First-principles data

hexagonal ordered Ta₀.₅Nb₀.₅N [P-62m], shear strain of +3% between the [1-100] and [0001] directions / DFT-PBE / density of states within about 0.4 eV of the Fermi level: 0.090 states/eV per atom / energy relative to the unstrained cell: 6.919 meV/atom / shear stress: 6.736 GPa
W3MoO12 [P4], +1.5% biaxial strain in the (001) plane / DFT-PBE / lowest optical phonon at the zone centre (negative if imaginary): -400.7 cm⁻¹
Li3NbS4 [P-43m], on the lattice of Li3CrS4 / BLYP / Poisson's ratio (Hill average): 0.277 / longitudinal speed of sound in a polycrystal: 3.463 km/s / transverse speed of sound in a polycrystal: 1.922 km/s / elastic Debye temperature: 209.1 K
zircon-type ScPO₄ / DFT-HSE06 / calculated band gap: 6.79 eV [experiment: optical gap = 7.5 eV (powder, exciton peak in VUV luminescence excitation spectrum)]